DFT results

With DFT (PBE), we obtain for HoNi10Si2 (holmium nickel silicide) (space group P4/nmm, #129) an atomic volume of 11.9 Å3/atom. Experimentally, it has a volume of 11.98 Å³/atom (diffraction). Calculations on TeMoSe6 (space group Pmm2, #25) with PET-MAD-S 1.6 (machine-learned potential) (remark: without LO-TO splitting) yield a highest phonon wavenumber at q = 0 (without LO–TO splitting) of 402 cm⁻¹.